Calculated properties

Compound, Space group, System, Functional, Remark, K0 [GPa], lab value
Al2S3, I41md, on the lattice of Al2Se3, DFT-PBEsol, -, 20, -
TiPt2Al5, I4/mmm, -, DFT-HSE06, -, 135, -
TiRhCoGe, R3m, -, PET-OMat-S (machine-learned potential), -, 185, -
ordered Cs1.5K0.5AgAs, Pm, -, DFT-HSE06, -, 17, -
ScWCo, Imma, -, MACE-MPA-0 (machine-learned potential), -, 157, -
Ag3SO4F, P-43m, -, SevenNet-0 (machine-learned potential), -, 53, -
Cs2TiCl2Br4, I4/mmm, -, SevenNet-0 (machine-learned potential), -, 9, -
La3RuGa2Zn3, P-62m, -, DFT-r2SCAN, -, 56, -
BaCu2BiSb, Pmmn, -, PET-OMat-S (machine-learned potential), -, 52, -
Ta3Mn8Zn, P3m1, -, MACE-MPA-0 (machine-learned potential), -, 203, -
Hf2CrMoN2, Amm2, -, DFT-PBEsol, -, 224, -
Cs2NaTa3O9, P-3m1, -, MACE-MPA-0 (machine-learned potential), -, 174, -
Rb4KH5, R-3m, -, SevenNet-0 (machine-learned potential), -, 15, -
HfFeSi, P4/nmm, -, DFT-HSE06, -, 158, -
TiRuCoAl, Pmmm, -, DFT (LDA), -, 229, -
MnAuNiAl, Pmmm, -, DFT-r2SCAN, not the ground state; doubtful: it relaxed to a cell whose proportions differ from the given one's by over 8%, 142, -
Hf2Co2Cu, P4/mbm, lattice parameters set to Hf2Co2Au values, DFT-PBEsol, -, 138, -
Mn7LiCu4, Pmm2, -, SevenNet-0 (machine-learned potential), -, 136, -
ScHOSe, P21/m, on the lattice of LuHOSe, DFT-PBEsol, -, 47, -
SnHfSSe3, Pm, -, r2SCAN+rVV10, -, 32, -
Xe, Fm-3m, at 4 GPa, DFT (LDA), -, 27, "Xe (solid, Fm-3m) at ambient pressure: bulk modulus = 3.6 GPa (low-temperature solid)"
Zn5CdS2Se4, P1, -, PET-MAD-S 1.6 (machine-learned potential), -, 62, -
PdNi2Si6, I4/mmm, -, MACE-MPA-0 (machine-learned potential), -, 148, -
Fe4IrPd3, P4/mmm, -, PET-OMat-S (machine-learned potential), -, 143, -
Nb3Ru2Mo3, Immm, -, MACE-MPA-0 (machine-learned potential), -, 276, -
MgSiN2 (magnesium silicon nitride), Cm, lattice parameters set to MgGeN2 values, SevenNet-l3i5+D3(BJ) (machine-learned potential), -, 114, unstrained MgSiN2 (Pna21): bulk modulus = 184 GPa (powder)
Zr2NbMo3, R-3m, -, PET-MAD-S 1.6 (machine-learned potential), -, 135, -
BaFe2Ga5, Immm, -, DFT-PBEsol, -, 63, -
AlB4Sb5, Imm2, -, MACE-MPA-0 (machine-learned potential), -, 103, -
Bi2SbS4, Imma, -, PET-OMat-S (machine-learned potential), -, 47, -
WNi4Al, F-43m, lattice parameters set to WMn4Al values, DFT-PBEsol, -, 231, -
MgGeAs2 (magnesium germanium arsenide), P-4m2, -, DFT-PBEsol, -, 56, -